Task: estimate the r2SCAN+rVV10 result for Sn2MoO4 (Pbcn).
Answer: V/N 14.6 Å^3/atom

Q: What does r2SCAN+U give for RhVOF4 (P-1)?
A: The V/N is 11.7 Å^3/atom.

Q: What does r2SCAN+U give for BaCoPtO4 (Cm)?
A: The ρ is 7.70 g/cm^3 and the energy above the convex hull of competing phases is 59 meV/atom.

Q: What does r2SCAN+rVV10 give for BiRuO4 (Pna21)?
A: The magnetic moment per atom is 0.00 Bohr magnetons per atom.

Q: What does DFT-r2SCAN give for Mn5Al2Si3 (C2/m)?
A: The magnetic moment per atom is 0.00 Bohr magnetons per atom.

Task: estimate the DFT-r2SCAN result for a (112)-oriented Cu2TaIr3S8 surface (I-42m) (remark: may be polar).
Answer: specific surface energy 1.04 J/m2

Task: estimate the r2SCAN+rVV10 result for Bi2TeSe5 (I4/mmm).
Answer: magnetic moment per atom 0.00 Bohr magnetons per atom

Q: What does r2SCAN+rVV10 give for Bi2Ni2S5 (C2/m)?
A: The ρ is 6.44 g/cm^3, the energy above the convex hull of competing phases is 56 meV/atom and the energy of cohesion is 3.79 eV/atom.

Task: estimate the r2SCANh result for Ti3V10O16 (R-3m).
Answer: calculated energy gap 1.42 eV

As measured, Ca2SiO4 (P21/c) has a volume of 12.33 Å³/atom (diffraction).
Task: estimate the DFT-r2SCAN result for K2NiF4-type Ca2SiO4.
Answer: V/N 10.6 Å^3/atom

Q: What does DFT-r2SCAN give for Li3Ni2As2Cl (I4/mmm)?
A: The E_form is -0.89 eV/atom.

Q: What does DFT-r2SCAN give for the (10-13) surface of VRu3Ge2 (P-3m1)?
A: The specific surface energy is 1.46 J/m2.

Task: estimate the rev-vdW-DF2 result for C5H4 (Cm).
Answer: magnetic moment per atom 0.00 Bohr magnetons per atom

Task: estimate the DFT-r2SCAN result for In2HfTi2Mo4S14 (P21).
Answer: ρ 3.83 g/cm^3, energy above the convex hull of competing phases 55 meV/atom, energy of cohesion 4.78 eV/atom and density of states at the Fermi level 0.12 per eV per atom

Task: estimate the DFT-r2SCAN result for SrV3NSe4 (C2/m).
Answer: magnetic moment per atom 0.00 Bohr magnetons per atom

Task: estimate the r2SCAN+rVV10 result for C3Sb5As (P-3).
Answer: energy above the convex hull of competing phases 15 meV/atom